Computed values

Q: What does r2SCAN meta-GGA give for LiSrNb₂O₆F (I-4m2)?
A: The density is 4.41 g/cm³, the energy above competing phases is 41 meV/atom and the cohesive energy is 6.20 eV/atom.

Task: estimate the DFT (PBE) result for scandium iron carbide (ScFeC) (P-62m).
Answer: volume 10.8 Å³/atom

Task: estimate the r2SCAN meta-GGA result for Na4LiAlSe4 (I-4).
Answer: net moment 0.00 μB/atom

Q: What does r2SCAN+rVV10 give for ordered CsIn₀.₅Ga₀.₅Se₂ (C2/m)?
A: The net moment is 0.00 μB/atom.

Task: estimate the r2SCAN+U result for AlCrO2 (R-3m).
Answer: bulk modulus 178 GPa

Task: estimate the r2SCAN+rVV10 result for Na₂Sr(OH)₂S·6H₂O (P4mm).
Answer: density 2.16 g/cm³, energy above competing phases 40 meV/atom and cohesive energy 3.68 eV/atom

Q: What does r2SCAN+rVV10 give for Eu2PO3N (P-1)?
A: The density is 6.85 g/cm³, the energy above competing phases is 72 meV/atom and the cohesive energy is 5.68 eV/atom.

Q: What does r2SCAN meta-GGA give for Sc₃RhPt₂Al₃ intermetallic (P-62m)?
A: The energy of formation is -1.11 eV/atom.

Task: estimate the r2SCAN+U result for cobalt iron gallium oxide (CoFeGaO₄) (Imma).
Answer: calculated band gap 1.67 eV

Q: What does r2SCAN+U give for CoTeCl₅F (P1)?
A: The density is 3.04 g/cm³ and the energy above competing phases is 74 meV/atom.

Task: estimate the r2SCAN+D4 result for zirconium chloride (ZrCl₂) (C2/m).
Answer: calculated least direct gap 0.61 eV

Q: What does r2SCAN meta-GGA give for Cs2YF5 (P4/mmm)?
A: The net moment is 0.00 μB/atom.

Task: estimate the HSE06 hybrid DFT result for Li2NiF6 (P42/mnm).
Answer: calculated least direct gap 4.11 eV

Q: What does r2SCAN meta-GGA give for cadmium titanium sulfide (CdTi₂S₄) (Fd-3m)?
A: The largest atomic moment is 0.79 μB, the magnetisation is 0.16 T, the size of the spin polarisation at Fermi level is 100 % and the lead of parallel spins over the best other order is 21 meV per magnetic atom.

As measured, LiBO2 (P21/c) has an optical gap of 7.56 eV (vacuum-UV transmission cutoff).
Task: estimate the G0W0 with the Bethe-Salpeter equation (from r2SCAN) result for LiBO₂ (P2₁2₁2₁) (remark: estimated for the indirect exciton, with the direct one at 10.43 eV).
Answer: calculated optical gap by G0W0 and the Bethe-Salpeter equation 10.23 eV

Q: What does r2SCAN meta-GGA give for cesium copper chloride (CsCuCl₃) (C2/c)?
A: The net moment is 0.00 μB/atom.

Q: What does HSE06 hybrid DFT give for barium zinc fluoride (BaZnF₄) (Cmc2₁)?
A: The calculated least direct gap is 7.15 eV, the density is 5.07 g/cm³ and the energy above competing phases is -3 meV/atom.

Task: estimate the DFT (PBE) result for K₂AgBi intermetallic (Cmcm).
Answer: density 4.43 g/cm³, energy above competing phases -29 meV/atom and cohesive energy 2.05 eV/atom

Task: estimate the G₀W₀@r2SCAN, before the exciton result for barium aluminum hydride (BaAl₂H₈) (R-3m).
Answer: calculated band gap by G0W0, before the exciton 6.33 eV

Task: estimate the r2SCAN+rVV10 result for TeOF₂ (P4₁).
Answer: net moment 0.00 μB/atom

Experimentally, CdGeP2 (chalcopyrite, I-42d) has a band gap of 1.8 eV (298 K).
Q: What does HSE06 hybrid DFT give for CdGeP₂ (Pna2₁)?
A: The calculated band gap is 1.87 eV.

Q: What does r2SCAN meta-GGA give for CsLaSe2 (R-3m)?
A: The density is 4.89 g/cm³, the energy above competing phases is -118 meV/atom and the cohesive energy is 4.51 eV/atom.

Q: What does DFT (PBEsol) give for cobalt beryllium silicide (Co₂BeSi) (Fm-3m)?
A: The energy of formation is -0.67 eV/atom.

Measurements on NaSn (I41/acd) find a volume of 29.73 Å³/atom (diffraction).
Q: What does r2SCAN meta-GGA give for NaSn (I41/amd)?
A: The volume is 26.2 Å³/atom.